Simulation summary

| Crystal | Symmetry | Functional | Atomic volume [A^3/atom] | expt. |
|---|---|---|---|---|
| Hf6PtAl2 | P-62m | r2SCAN meta-GGA | 20 | - |
| silver tantalum selenide (AgTaSe₃) | Cmcm, orthorhombic | r2SCAN+rVV10 | 21 | - |
| Hf2BiP | P63/mmc | r2SCAN meta-GGA | 21 | - |
| SnGeSi2 | I-42d | r2SCAN meta-GGA | 24 | - |
| AlO(OH) | Pmn21 | r2SCAN+rVV10 | 7 | volume = 7.05 Å³/atom (diffraction) |
| lithium niobium silicide (LiNbSi₂) | I4/mmm, tetragonal | r2SCAN meta-GGA | 14 | - |
| LiNbB4 | P6/mmm | r2SCAN meta-GGA | 9 | - |
| pyrite N₂Pt | - | r2SCAN meta-GGA | 9 | - |